compound  symmetry  system  method  remark  result  experiment
ordered Ba₀.₅Ca₀.₅SnO₃  P4/mmm  -  rigid-ion Morse (force field)  -  lowest optical phonon at the zone centre (negative if imaginary) -64.18 cm⁻¹  -
ordered InSb₀.₂As₀.₈  I4/mmm  -  HSE06  -  density of states within about 0.2 eV of the Fermi level 0.452 states/eV per atom  -
FeCo₂Ir₂ZnGa₂  Fmm2  -  PBEsol  -  density of states within about 0.4 eV of the Fermi level 0.483 states/eV per atom; spin polarisation near the Fermi level -10.00 %; largest spin moment on one atom 2.872 μB; energy relative to the P4mm order 7.041 meV/atom  -
Nb4Pt5Pd  P4/mmm  -  PBEsol  -  bulk modulus 250 GPa  -
ZrGeO₄  I4̄m2  -  SevenNet-l3i5+D3(BJ) (machine-learned potential)  without LO-TO splitting  top optical phonon 700 cm-1  ZrGeO4 (I41/a): highest zone-centre phonon = 802 cm⁻¹ (powder, Raman spectroscopy)
MnPSiO  Pmc21  -  vdW-DF2  doubtful: it includes the strain energy of another functional's geometry  energy of formation -0.88 eV/atom  -
Sn₂As₂Se₅  P3̄m1  P3̄m1-ordered, unlike-pair fraction 0%  r2SCAN+rVV10  -  volume 24.4 Å³/atom  -
SrO  P6₃/mmc  biaxial ε∥ = +1%, (112̄0) plane  HSE06  -  lattice constant a 3.574 Å; lattice constant c 6.269 Å; density 5.002 g/cm³; mean distance to the nearest neighbour 2.578 Å; shortest distance from Sr to its first shell of neighbours 2.578 Å; longest distance from Sr to its first shell of neighbours 2.598 Å  unstrained SrO (Fm-3m): density = 5.04 g/cm³
L12 Fe₃Ga  -  [111] axis strained uniaxially by -1.5%  LDA  -  volume 11.1 Å³/atom  unstrained Fe3Ga (Pm-3m): volume = 12.67 Å³/atom (diffraction)
NiCu₇  I4/mmm  -  HSE06  -  energy of formation 0.03 eV/atom  -
Ba₂HgSbBi  Cmc2₁  biaxial ε∥ = +0.75%, (001) plane  r2SCAN  -  longest distance from Ba to its first shell of neighbours 3.616 Å; strain normal to the (001) plane -1.034 %  -
Nb₃SnO₆  P6₃22  -  r2SCAN  -  volume 14.1 Å³/atom  -
Ir₄Zn₃Sn  I4/mmm  -  SCAN+rVV10  -  volume 13.9 Å³/atom  -
LiCuAg3Zn4  Imm2  +1.5% biaxial strain in the (010) plane, other dimensions held  HSE06  -  computed band gap 0.00 eV  -
Ca₃Cd₂AsP₃  Cm  -  PET-OMAD-S (machine-learned potential)  without LO-TO splitting  top optical phonon 334 cm-1  -
BaNbP₂O₈  P3̄m1  shear strain of +2.25% between the [0001] and [11̄00] directions  PBEsol+DMFT  -  computed band gap 0.32 eV  -
BaPbO2  P4/mmm  -  r2SCAN  -  computed smallest direct gap 0.914 eV  -
C₁₄H₁₈Au₂Cl₄N₂  C2/m  -  rVV10  -  hole mass (harmonic mean over directions) 1.259 m_e  -
Mo3VTe8  Pmm2  -  LDA  doubtful: it includes the strain energy of another functional's geometry  energy of formation -0.28 eV/atom  -
Ir₄Pt₅  I4/mmm  -  PET-OMat-S (machine-learned potential)  -  volume 15.1 Å³/atom  -
NbWGe  P4/nmm  -  r2SCAN  -  energy of formation -0.16 eV/atom  -
ScSi₂  Cmcm  -  r2SCAN-L  -  density of states within about 0.2 eV of the Fermi level 0.406 states/eV per atom  -
Ir₈Co  I4/mmm  -  HSE06  -  density of states within about 0.2 eV of the Fermi level 0.711 states/eV per atom  -
Sb₂O₃  P6₃mc  -  PET-OMAD-S (machine-learned potential)  -  volume 13.7 Å³/atom  Sb2O3 (Fd-3m): volume = 17.17 Å³/atom (diffraction)